(010) AlGa<sub>3</sub>P<sub>2</sub>As<sub>2</sub> surface in Cm, monoclinic, 9.8 Å film by HSE06@PBE → E<sub>vac</sub> − E<sub>VBM</sub> 5.60 eV
MgZnO2 in P3m1, (11-20) surface, 9.9 Å film by HSE06@PBE → E<sub>vac</sub> − E<sub>VBM</sub> 7.23 eV
2H-WS<sub>2</sub>, two-dimensional crystal, 1 layer by HSE06@PBE → E<sub>vac</sub> − E<sub>VBM</sub> 5.88 eV; vs measured: WS2 (R3m): ionisation energy = 5.74 eV (film, 1 layer)
2H-PbI2 in P-3m1, sheet, 3 layers by r²SCAN+rVV10 → E<sub>vac</sub> − E<sub>VBM</sub> 6.54 eV
(0001) Al<sub>2</sub>O<sub>3</sub> surface in P3<sub>1</sub>21, trigonal, 8.3 Å film by r2SCAN → E<sub>vac</sub> − E<sub>VBM</sub> 7.30 eV
InGa2PAs2 in Imm2, (100) surface, 4.0 Å film by HSE06@PBE → E<sub>vac</sub> − E<sub>VBM</sub> 5.62 eV
(110) CdSiBi<sub>2</sub> surface in I-42d, tetragonal, 6.9 Å film by r2SCAN → E<sub>vac</sub> − E<sub>VBM</sub> 4.50 eV
ordered W<sub>0.5</sub>Mo<sub>0.5</sub>Se<sub>2</sub> in Pmmn, orthorhombic, two-dimensional crystal, 2 layers by HSE06@PBE → E<sub>vac</sub> − E<sub>VBM</sub> 5.22 eV
(010) ZnCd<sub>2</sub>S<sub>2</sub>Se surface in Imm2, orthorhombic, 6.1 Å film by PBEsol → E<sub>vac</sub> − E<sub>VBM</sub> 5.51 eV
(11-20) CdPbTe<sub>2</sub> surface in R-3m, rhombohedral, 6.7 Å film by r²SCAN+rVV10 → E<sub>vac</sub> − E<sub>VBM</sub> 4.79 eV
(11-20) ordered Zn<sub>0.5</sub>Hg<sub>0.5</sub>Te surface in R3m, rhombohedral, 11.3 Å film by HSEsol → E<sub>vac</sub> − E<sub>VBM</sub> 5.56 eV
(11-20) Li<sub>2</sub>GeWO<sub>6</sub> surface in R-3, rhombohedral, 7.6 Å film by revPBE → E<sub>vac</sub> − E<sub>VBM</sub> 7.08 eV
(110) PbYPS surface in P4/mmm, tetragonal, 5.8 Å film by rev-vdW-DF2 → E<sub>vac</sub> − E<sub>VBM</sub> 3.43 eV
(11-20) wurtzite AlAs surface, 10.0 Å film by RPBE+D3 → E<sub>vac</sub> − E<sub>VBM</sub> 5.38 eV; vs measured: AlAs (F-43m): ionisation energy = 6 eV
(001) rock-salt PbSe surface, 18.6 Å film by WC → E<sub>vac</sub> − E<sub>VBM</sub> 4.60 eV
AlGa5Se6, sheet by PBE+D3 (remark: doubtful) → E<sub>vac</sub> − E<sub>VBM</sub> 5.75 eV
Sb<sub>2</sub>S<sub>3</sub>, two-dimensional crystal by PBE0@PBE → E<sub>vac</sub> − E<sub>VBM</sub> 6.54 eV
(010) TaYO<sub>4</sub> surface in P2<sub>1</sub>/c, monoclinic, 4.9 Å film by HSE06@PBE → E<sub>vac</sub> − E<sub>VBM</sub> 8.84 eV
Bi2InSbTe6 in Cm, sheet, 1 layer by LDA (remark: doubtful) → E<sub>vac</sub> − E<sub>VBM</sub> 5.31 eV
NaMgF3 in Pnma, (001) surface, 10.7 Å film by PBEsol → E<sub>vac</sub> − E<sub>VBM</sub> 7.98 eV
ZnAs in Pbca, (010) surface, 11.0 Å film by HSE06@PBE → E<sub>vac</sub> − E<sub>VBM</sub> 5.16 eV
BeSnS<sub>2</sub> in Cm, monoclinic, two-dimensional crystal, 2 layers by PBE+D3(BJ) (remark: doubtful) → E<sub>vac</sub> − E<sub>VBM</sub> 5.95 eV
PtSnS<sub>2</sub>Se<sub>2</sub> in P2/m, monoclinic, two-dimensional crystal, 1 layer by LDA → E<sub>vac</sub> − E<sub>VBM</sub> 6.12 eV
(11-20) AlGaAsSb surface in P3m1, trigonal, 4.2 Å film by HSE06 → E<sub>vac</sub> − E<sub>VBM</sub> 5.84 eV
(010) AlGaSe<sub>3</sub> surface in Cc, monoclinic, 10.3 Å film by PBEsol → E<sub>vac</sub> − E<sub>VBM</sub> 6.00 eV
(11-20) ordered HgS<sub>0.5</sub>Se<sub>0.5</sub> surface in P3m1, trigonal, 8.5 Å film by LAK → E<sub>vac</sub> − E<sub>VBM</sub> 5.82 eV
zinc-blende AlP in F-43m, (110) surface, 5.8 Å film by r²SCAN+rVV10 → E<sub>vac</sub> − E<sub>VBM</sub> 5.78 eV
(11-20) KO<sub>3</sub>Cl phase II surface, 8.6 Å film by HSE06@PBE → E<sub>vac</sub> − E<sub>VBM</sub> 7.54 eV
(11-20) Hg<sub>2</sub>Cd<sub>2</sub>SeTe<sub>3</sub> surface in R3m, rhombohedral, 9.3 Å film by PBE → E<sub>vac</sub> − E<sub>VBM</sub> 5.23 eV
TlBS3 in P21/c, (010) surface, 11.8 Å film by r²SCAN+rVV10 → E<sub>vac</sub> − E<sub>VBM</sub> 4.94 eV
(11-20) ZnScInO<sub>4</sub> surface in R3m, rhombohedral, 5.1 Å film by PBE → E<sub>vac</sub> − E<sub>VBM</sub> 5.10 eV
(001) rock-salt YN surface in Fm-3m, cubic, 4.9 Å film by LDA → E<sub>vac</sub> − E<sub>VBM</sub> 3.21 eV